First-principles data

With LDA, we obtain for B2 FeV ((001) plane strained biaxially by -1%) a volume of 11.0 Å³/atom. As measured, unstrained FeV (Pm-3m) has a volume of 12.32 Å³/atom (diffraction).